BaMg2N2O8 (P-3, trigonal) by HSE → atomic volume 13.4 Å³/atom
PbSSeSn (Cm, monoclinic) by GGA-PBEsol → atomic volume 25.9 Å³/atom
Sr2BaCa3N2Sb2 (Fmmm) by GGA-PBEsol → atomic volume 25.5 Å³/atom
CuPdTi4 (P2/m, monoclinic) by GGA-PBEsol (remark: doubtful: it relaxed to a cell whose proportions differ from the given one's by over 8%) → atomic volume 15.3 Å³/atom
FeGe (Pm-3m, cubic) by r²SCAN → atomic volume 11.7 Å³/atom; vs experiment: FeGe (P213): volume 12.89 Å³/atom (diffraction)
Mg4RhAu (P2/m) by r²SCAN → atomic volume 17.6 Å³/atom
ordered In0.5Al0.5As0.5Sb0.5 (Pmmn, orthorhombic) by GGA-PBEsol → atomic volume 22.3 Å³/atom
Co2Pt3Ni4 (C2/m) by HSE12 → atomic volume 13.4 Å³/atom
ZrTiB4 (P6/mmm) by GGA-PBEsol → atomic volume 9.2 Å³/atom
ordered Hf0.5Ti0.5Si0.5Ge0.5O4 (Imm2, orthorhombic) by HSE → atomic volume 10.0 Å³/atom
Bi2O6Sr (P63/mcm, hexagonal) by PET-OMat-S (machine-learned potential) → atomic volume 17.0 Å³/atom; vs experiment: Bi2O6Sr (P-31m): volume 15.77 Å³/atom (diffraction)
Al2B2P3Sb (R3m) by r²SCAN → atomic volume 17.8 Å³/atom